crystal & space group & system & method & remark & result & experimental value \\
\hline
Cd5SSe4 & R3m & - & PET-OMat-S (machine-learned potential) & without LO-TO splitting & ω_max(Γ) 258 cm-1 & - \\
tetragonal Mg₄RbP₂As & P4/mmm, no. 123 & [100] axis strained by +3.6%, remaining dimensions unchanged & HSE06 & - & mean nearest-neighbour (NN) spacing 2.741 Å; minimum distance from As to its nearest neighbors 2.776 Å; longest As–neighbour distance in the first coordination sphere 2.815 Å & - \\
NiTe2 & Pa-3 & - & LDA & - & atomic volume 20.3 A^3/atom & NiTe2 (P-3m1): volume = 22.94 Å³/atom (diffraction) \\
trigonal Pt₄S₃Se₃Te₂ & P3m1, no. 156 & cell parameters taken from Hf₄S₃Se₃Te₂ & HSEsol & doubtful: the gap is so narrow that the bands may be crossed or inverted & calculated smallest valence-to-conduction band gap at the same k-point 0.977 eV & - \\